First-principles data

MgLa2GeO6 [R-3], at 15 GPa | G0W0+BSE | real part of the complex refractive index at 589 nm with excitonic effects: 2.083
spinel cadmium aluminate | HSE06+BSE | real part of the complex refractive index at 589 nm with excitonic effects: 1.872
Sr4SeS3 [Cmmm] | HSE06+BSE | real part of the complex refractive index at 589 nm with excitonic effects: 2.391
ordered Al0.5Ga0.5N [P3m1], 3 + 3 superlattice | HSE06+BSE | real part of the complex refractive index at 589 nm with excitonic effects: 2.266
SiN2 [Pa-3], -1.2% biaxial strain in the (001) plane | HSE06+BSE | real part of the complex refractive index at 589 nm with excitonic effects: 2.332
lanthanum bismuth oxide LaBiO3 [R-3] | HSE06+BSE | real part of the complex refractive index at 589 nm with excitonic effects: 2.308
ordered Ba0.5Ca0.5I2 [Cmmm] | HSE06+BSE | real part of the complex refractive index at 589 nm with excitonic effects: 2.089
KAlSeS [C2] | HSE06+BSE | real part of the complex refractive index at 589 nm with excitonic effects: 2.098
ordered Sn0.5Si0.5O2 [Cmmm], -1% uniaxial strain along [001] | HSE06+BSE | real part of the complex refractive index at 589 nm with excitonic effects: 1.943
yttrium fluoroselenide [Pnma] | HSE06+BSE | real part of the complex refractive index at 589 nm with excitonic effects: 2.478
Na2InPS4 [I-42m] | HSE06+BSE | real part of the complex refractive index at 589 nm with excitonic effects: 2.741
Mg2SSe [R-3m], at 5 GPa | HSE06+BSE | real part of the complex refractive index at 589 nm with excitonic effects: 2.591
MgInAlSe4 [I-4] | HSE06+BSE | real part of the complex refractive index at 589 nm with excitonic effects: 2.690
GaAl2N3 [Imm2] | HSE06+BSE | real part of the complex refractive index at 589 nm with excitonic effects: 2.288; vs measured: GaAl2N3 (alloy, P63mc): refractive index = 2.211 (film, along c, prism coupling at 632.8 nm)
magnesium oxide [Fm-3m] | G0W0+BSE | real part of the complex refractive index at 589 nm with excitonic effects: 1.749; vs measured: refractive index = 1.74 (periclase, visible light)
beryllium selenide [P4/nmm], +0.5% uniaxial strain along [100] | HSE06+BSE | real part of the complex refractive index at 589 nm with excitonic effects: 2.519
ordered Ga0.5Al0.5BN2 [Amm2], -1.6% biaxial strain in the (001) plane | HSE06+BSE | real part of the complex refractive index at 589 nm with excitonic effects: 2.289
orthorhombic magnesium germanium nitride [Pna2_1] | HSE06+BSE | real part of the complex refractive index at 589 nm with excitonic effects: 2.250
lithium thiogallate [I-42d] | HSE06+BSE | real part of the complex refractive index at 589 nm with excitonic effects: 2.419
L-antimony(III) oxyfluoride [Pnma] | HSE06+BSE | real part of the complex refractive index at 589 nm with excitonic effects: 2.214
BaNbNO2 [P4mm] | HSE06+BSE | real part of the complex refractive index at 589 nm with excitonic effects: 2.391
4H-silicon carbide, +1.6% uniaxial strain along [11-20] | HSE06+BSE | real part of the complex refractive index at 589 nm with excitonic effects: 2.711; vs measured: unstrained SiC (4H, P63mc): refractive index = 2.7 (298 K)
PbTa2O6 [P4/mmm] | HSE06+BSE | real part of the complex refractive index at 589 nm with excitonic effects: 2.499
gallium aluminum nitride Ga2AlN3 [I-4m2] | HSE06+BSE | real part of the complex refractive index at 589 nm with excitonic effects: 2.339
indium disilicate [C2/m] | HSE06+BSE | real part of the complex refractive index at 589 nm with excitonic effects: 1.822
barium strontium hafnium oxide Ba2SrHf3O9 [P-3m1] | HSE06+BSE | real part of the complex refractive index at 589 nm with excitonic effects: 2.093
NaZnTeH [R-3m] | HSE06+BSE | real part of the complex refractive index at 589 nm with excitonic effects: 2.830
calcium magnesium selenide CaMg5Se6 [C2/m], at 2 GPa | HSE06+BSE | real part of the complex refractive index at 589 nm with excitonic effects: 2.673
magnesium zinc oxide Mg2ZnO3 [Immm], -0.8% uniaxial strain along [001] | HSE06+BSE | real part of the complex refractive index at 589 nm with excitonic effects: 1.948
Zn2PN3 [Cmc21], +2% uniaxial strain along [100] | HSE06+BSE | real part of the complex refractive index at 589 nm with excitonic effects: 2.356
Rb2CaBrClI2 [Immm] | HSE06+BSE | real part of the complex refractive index at 589 nm with excitonic effects: 1.930
MgCdZn2Se4 [P-42m] | G0W0+BSE | real part of the complex refractive index at 589 nm with excitonic effects: 2.613